First-principles data

KAlO₂ (P6₃/mmc) by AK13 -> ε∞ (isotropic average) 2.889, long-wavelength index of refraction (isotropic average) 1.700, birefringence Δn (ne − no) 0.021 [measured: KAlO2 (cubic, Fd-3m): refractive index 1.603 (single crystal, at 589 nm)]
K₂ZrWO₆ (Fm3̄m) by r2SCAN (remark: doubtful) -> me* 0.48 m_e
Ga₃P₂Sb (I4̄m2) by r2SCAN (remark: without LO-TO splitting) -> highest Γ-point phonon frequency 353 cm-1 [measured: Ga3P2Sb (alloy, F-43m): highest zone-centre phonon 335 cm⁻¹ (film, Raman scattering)]
SrAs2SeS3 (P1) by MS-PBEl -> volume per atom 29.7 Å³/atom
MgSc₂Ga (P4/mmm) by PBEsol -> C13 63.53 GPa, C33 74.21 GPa, C44 71.36 GPa, orientationally averaged unscreened plasma frequency 3.565 eV, basal-plane Drude plasma energy ħω_p 3.462 eV, product of resistivity and electron mean free path, averaged over directions 14.07 10⁻¹⁶ Ω m²
MgCu₂GeTe₄ (I4̄2m), under biaxial strain of +4.5% in the (001) plane, other dimensions fixed by MACE-MPA-0 (machine-learned potential) -> min. optical phonon freq. at Γ (imag. as negative) 55.63 cm-1
Re₅Ga (Cmmm), (100)-plane biaxial strain: -1.5% by PBEsol (remark: without LO-TO splitting) -> highest Γ-point phonon frequency 224 cm-1
WV₃S₈ (P6̄m2), in the unit cell of WMo₃S₈ by r2SCAN -> net magnetization 0.24 μB/atom
K₄H₂ClBr (P2/m), (001)-plane biaxial strain: +3% by r²SCAN+D4 -> strain energy 3.982 meV atom⁻¹, ⟨σ∥⟩ (tension positive) 0.724 GPa
Ti₅W (Cmmm) by OFR2 (remark: doubtful: it includes the strain energy of another functional's geometry) -> E_f 0.04 eV atom⁻¹
Pb4Te2BrCl3 (Cm) by LDA -> highest phonon frequency at q = 0 for the cell used in the calculation 174.0 cm-1
Ga (R3̄m), under an applied pressure of 1 GPa by PET-OMat-S (machine-learned potential) -> volume per atom 22.3 Å³/atom [measured: Ga (Cmcm) at ambient pressure: volume 18.63 Å³/atom (220 K, diffraction)]
La₄Pb₃GeO₄ (I4mm) by PBEsol (remark: doubtful) -> DOS near EF (about ±0.4 eV) 0.321 states/eV per atom
TaNb₂Au₆Ga₃ (Cmmm) by LDA -> DOS near EF (about ±0.4 eV) 0.527 states/eV per atom
LaYCu₂O₄ (P3̄m1) by PBEsol (remark: doubtful) -> mh* (harmonic average over directions) 2.392 m_e
CsCl-type RuSi (Pm3̄m) by LDA -> E_f -0.68 eV atom⁻¹ [measured: RuSi (phase not stated): formation enthalpy -84.5 kJ/mol (298 K)]
InGaPAs (P3m1) by HSE06 -> volume per atom 24.2 Å³/atom
Ta₄Ti₃ (P6/mmm) by r2SCAN (remark: without LO-TO splitting) -> highest Γ-point phonon frequency 361 cm-1
Co₂Cu₅Ni (P2/m) by MACE-MPA-0 (machine-learned potential) -> volume per atom 11.5 Å³/atom
Zr₄AgAl₃ (Pmmm) by PET-OMAD-S (machine-learned potential) (remark: without LO-TO splitting) -> highest Γ-point phonon frequency 283 cm-1
Li4NCl (R-3m), -1% biaxial strain in the (0001) plane by PBEsol -> me* 0.42 m_e
CaIrRh (Imma) by HSE06 -> DOS near EF (about ±0.2 eV) 0.524 states/eV per atom, shear modulus (VRH average) 70.98 GPa, Hill Young's modulus EH 185.2 GPa, ν_VRH 0.305, polycrystalline P-wave velocity 4.894 km s⁻¹, S-wave velocity of the polycrystalline material 2.594 km s⁻¹
MgTa3B8 (P6/mmm) by PBEsol -> B0 249 GPa
FeP (I4₁md) by PBEsol -> volumetric mass density 6.282 g/cc, mean nearest-neighbour (NN) spacing 2.268 angstrom, cell length a 2.908 angstrom, c 10.86 angstrom, avg. NN distance at the Fe site (6 neighbors) 2.272 angstrom [measured: FeP (orthorhombic, Pnma): density 6.07 g/cm³]